[DFT-PBEsol] tantalum niobium nitride (Ta2NbN3), film with its surfaces parallel to the (10-10) planes, about 14 Å thick, orientation given in the ordered crystal's axes, with phosphorus in place of the outermost nitrogen: work function = 4.94 eV
[PW91] CuCa2O2Br2, isolated sheet: work function = 5.52 eV
[DFT-PBEsol] MnP-type NiSi [Pnma], (100) surface, 7.7 Å film: work function = 4.90 eV [experiment: NiSi (Pnma): work function = 4.84 eV]
[DFT-PBEsol] rhombohedral zinc aluminum carbide (ZnAl3C3) [No. 160], (11-20) surface, 8.4 Å slab: work function = 4.90 eV
[DFT-PBE] PtNiSi [F-43m], (110) surface, 3.9 Å film: work function = 5.12 eV
[DFT-PBEsol] hexagonal platinum silicide (Pt2Si3) [No. 194], (0001) surface, 18.1 Å slab: work function = 4.32 eV
[DFT-PBE] rutile MoO2 [P42/mnm], (100) surface, 11.7 Å film: work function = 4.69 eV [experiment: MoO2 (monoclinic distorted rutile, P21/c): work function = 5.15 eV (VLEED)]
[MS2] TaWS4, sheet: work function = 6.00 eV